Calculated properties

## MgCd5S3Se3 (#156)
r2SCAN results
reciprocal of the direction-averaged inverse hole effective mass: 0.388 m0

## TiY3N4 (Pm)
PET-OMAD-S (machine-learned potential) results
lowest ω_opt(Γ) (< 0 if imaginary): 77.94 cm-1

## MnFe2Pd3 (#123)
r2SCAN results
remark: not the ground state; without LO-TO splitting
top zone-centre optical mode: 244 cm-1

## Mn2Ni3Ag (#123)
PBEsol results
average DOS within approximately ±0.2 eV of the Fermi level: 0.603 states/eV per atom
spin polarization P close to the Fermi level: 7.41 %
arithmetic mean of the Voigt and Reuss shear moduli: 58.45 GPa
polycrystalline Young's modulus (Hill): 157.4 GPa
single-crystal elastic constant C11: 203.4 GPa
single-crystal elastic constant C12: 173.5 GPa

## GeSi2 (#164), +3% biaxial strain in the (0001) plane, other dimensions held
HSE06 results
calculated band gap: 1.04 eV

## CsFeF6 (#166), on the lattice of FrFeF6
B3LYP results
remark: without LO-TO splitting
top zone-centre optical mode: 665 cm-1

## Ba2AuAs (#225)
r2SCAN results
lowest ω_opt(Γ) (< 0 if imaginary): 56.50 cm-1

## V3MoN4 (P-6m2)
HISS+SOC results
average DOS within approximately ±0.2 eV of the Fermi level: 0.174 states/eV per atom

## Cs2RhClBr5 (#107)
PET-OMat-S (machine-learned potential) results
arithmetic mean of the Voigt and Reuss shear moduli: 4.69 GPa
polycrystalline Young's modulus (Hill): 11.99 GPa
single-crystal elastic constant C11: 15.33 GPa
single-crystal elastic constant C12: 3.56 GPa
single-crystal elastic constant C13: 7.23 GPa
single-crystal elastic constant C33: 14.90 GPa

## ScIrGa2 (#63), -3% uniaxial strain along [010]
HSE06 results
calculated band gap: 0.00 eV

## barium trisulfide (#12)
HSE06 results
calculated band gap: 0.00 eV
experiment: BaS3 (P-421m): band gap 2.51 eV (nanostructure, diffuse reflectance)

## WPt2 (#139), on the lattice of TaPt2
r²SCAN+SOC results
average DOS within approximately ±0.2 eV of the Fermi level: 0.542 states/eV per atom
mean Fermi speed: 2.319 10⁵ m/s

## LaSbAs (#187)
HSEsol results
average DOS within approximately ±0.2 eV of the Fermi level: 0.462 states/eV per atom

## Pd2Au3In3 (#189)
PBEsol results
bulk modulus K: 128 GPa

## SnSi2Ge2 (#8)
r2SCAN results
unit-cell edge length a: 13.49 Å
lattice parameter b: 4.060 Å
cell parameter along the c axis: 9.955 Å
density: 4.472 g/cc
nearest-neighbor distance averaged over all atoms: 2.438 Å
lattice angle β of the conventional cell: 119.3 °

## TaPt4 (#87)
SevenNet-l3i5 (machine-learned potential) results
bulk modulus K: 258 GPa